According to evGW0@PBEsol, Ga4Pb4GeS12 (P-42_1c) (biaxially strained by +3.6% in the (001) plane) has a calculated band gap of 3.2 eV. Experiment gives unstrained Ga4Pb4GeS12 (P-421c) a band gap of 2.35 eV (optical spectrum). At the PBEsol level, AlIrTiCa (F-43m) shows a lowest optical phonon at the zone centre (negative if imaginary) of 152.4 cm⁻¹ and a birefringence (extraordinary less ordinary index) of 0.000. According to r2SCAN+D3(BJ), In3B3N4P2 (Amm2) has a density of states within about 0.4 eV of the Fermi level of 0.166 states/eV per atom. According to LDA, ReMo3S8 (P-6m2) (remark: doubtful: it includes the strain energy of another functional's geometry) has an energy of formation of -0.9 eV/atom. At the SevenNet-l3i5+D3(BJ) (machine-learned potential) level, SnCd4SiO8 (P2/m) (remark: without LO-TO splitting) shows a top optical phonon of 747 cm-1. At the PBEsol level, Zn3CdS3Se (P3m1) shows a mean electron mass of 0.13 m_e. According to SCAN, C12H10Cl2HgN2O4 (P-1) ((001) biaxial strain, ε_∥ = -4.5%, ε_⊥ = 0) has a calculated band gap of 2.5 eV. According to PET-OMat-S (machine-learned potential), LaCoGeN (P4/nmm) has a bulk modulus of 128 GPa. At the r2SCAN level, PtSrO3 (P6_3/mmc) shows a mean electron mass of 0.89 m_e. At the r2SCAN+D3(BJ) level, ordered BiSe1.75S0.25 (Cm) (uniaxial [010] strain of -2.4%) shows a hole mass (harmonic mean over directions) of 0.262 m_e, an energy relative to the unstrained cell of 3.185 meV/atom and a uniaxial stress, positive in tension of -1.531 GPa. At the B1WC level, TiPbZnMgO6 (R3) (at the lattice parameters of MgZnPbMnO6) shows a calculated smallest direct gap of 3.430 eV. At the B3LYP level, cadmium orthosilicate (I4/mmm) (at the lattice parameters of Ca2SiO4) shows a calculated band gap of 2.7 eV. At the PBEsol level, molybdenum diphosphide (Cmc2_1) (uniaxial [100] strain of +0.75%) shows a density of states within about 0.2 eV of the Fermi level of 0.170 states/eV per atom, an energy relative to the unstrained cell of 0.684 meV/atom and a uniaxial stress, positive in tension of 2.042 GPa. At the SevenNet-l3i5+D3(BJ) (machine-learned potential) level, TiAlAuSe4 (I-4) shows a shear modulus (Hill average) of 13.14 GPa, a Young's modulus (Hill average) of 35.63 GPa, an elastic constant C11 of 51.21 GPa, an elastic constant C12 of 30.96 GPa, an elastic constant C13 of 37.79 GPa and an elastic constant C33 of 60.44 GPa. According to MACE-MPA-0 (machine-learned potential), Ir3Si2 (P-3m1) has an elastic constant C44 of 124.8 GPa, a Poisson's ratio (Hill average) of 0.330, a longitudinal speed of sound in a polycrystal of 5.172 km/s, a transverse speed of sound in a polycrystal of 2.608 km/s and an elastic Debye temperature of 357.6 K. According to BEEF-vdW, Ga5CoFe4 (P4/mmm) (biaxially strained by -2% in the (001) plane) has a density of states within about 0.2 eV of the Fermi level of 0.983 states/eV per atom, a spin polarisation near the Fermi level of -69.05 % and a largest spin moment on one atom of 0.730 μB. According to BEEF-vdW, InGa2Se4 (P-42m) (+1.2% biaxial strain in the (100) plane) has a density of states within about 0.2 eV of the Fermi level of 0.350 states/eV per atom, an energy relative to the unstrained cell of 0.267 meV/atom and a mean in-plane stress, positive in tension of 0.070 GPa. At the EAM (force field) level, Pd5Pt2Co3 (P4/mmm) shows a shear modulus (Hill average) of 66.63 GPa, a Young's modulus (Hill average) of 182.0 GPa, an elastic constant C11 of 336.4 GPa, an elastic constant C12 of 152.9 GPa, an elastic constant C13 of 198.9 GPa and an elastic constant C33 of 264.8 GPa. At the PET-OMat-S (machine-learned potential) level, ordered Cu4Sn0.5Ge0.5 (P422) (uniaxial [110] strain of +1%) shows an energy relative to the unstrained cell of 0.426 meV/atom and a uniaxial stress, positive in tension of 0.944 GPa. According to mBEEF, Co4NiTa (F-43m) (at the lattice parameters of TaIrCo4) has a net moment of 0.9 μB/atom. At the MACE-MPA-0 (machine-learned potential) level, TaHf2Ge6 (C222) shows a bulk modulus of 148 GPa. At the r2SCAN level, SrBF5 (Pmn2_1) shows an onset of strong absorption (10 per μm) of 9.737 eV, a reflectance at 589 nm of 3.253 %, a refractive index at 589 nm of 1.440, an extinction coefficient at 589 nm of 0.000, a refractive index at 193 nm of 1.512 and an extinction coefficient at 193 nm of 0.000. At the r2SCAN level, rhombohedral AlBiO3 (R3c) shows a shear modulus (Hill average) of 77.61 GPa, a Young's modulus (Hill average) of 196.4 GPa, an elastic constant C11 of 318.3 GPa, an elastic constant C12 of 115.8 GPa, an elastic constant C13 of 41.99 GPa and an elastic constant C33 of 247.7 GPa. According to r2SCAN+rVV10, PtSn2Se6 (C2/m) (biaxially strained by -2% in the (001) plane) has a longest distance from Sn to its first shell of neighbours of 2.712 Å and a strain normal to the (001) plane of 1.778 %. According to PBEsol, CrAgRb2I6 (P-3m1) has a net moment of 0.3 μB/atom. At the r2SCAN+D3(BJ) level, C2CdN2 (P4_2/mnm) shows a mean electron mass of 0.91 m_e. At the rev-vdW-DF2 level, Sn5S7 (P-3m1) ((0001) biaxial strain, ε_∥ = +1.6%, ε_⊥ = 0) (remark: doubtful) shows an energy relative to the unstrained cell of 4.069 meV/atom. At the WC level, MAX-phase GaTa2C shows a density of states within about 0.2 eV of the Fermi level of 0.388 states/eV per atom. According to TM, AlLaH6 (R-3m) has an energy of formation of -0.3 eV/atom. At the MN15 level, monoclinic zirconium oxide (P2_1/c) ([100], [010] shear strain component = +6.75%) shows a calculated smallest direct gap of 7.090 eV. Experiment gives unstrained ZrO2 (monoclinic, P21/c) a smallest direct gap of 5.3 eV (electron energy loss spectroscopy). According to r2SCAN, Pt9Pd3Sc2Mg2 (Fmm2) has a density of 14.87 g/cm³, a mean distance to the nearest neighbour of 2.773 Å, a lattice constant a of 7.893 Å, a lattice constant b of 7.951 Å and a lattice constant c of 15.75 Å. According to HSE03, Ga2Pd4CdMg (P4/mmm) has a density of states within about 0.2 eV of the Fermi level of 0.362 states/eV per atom.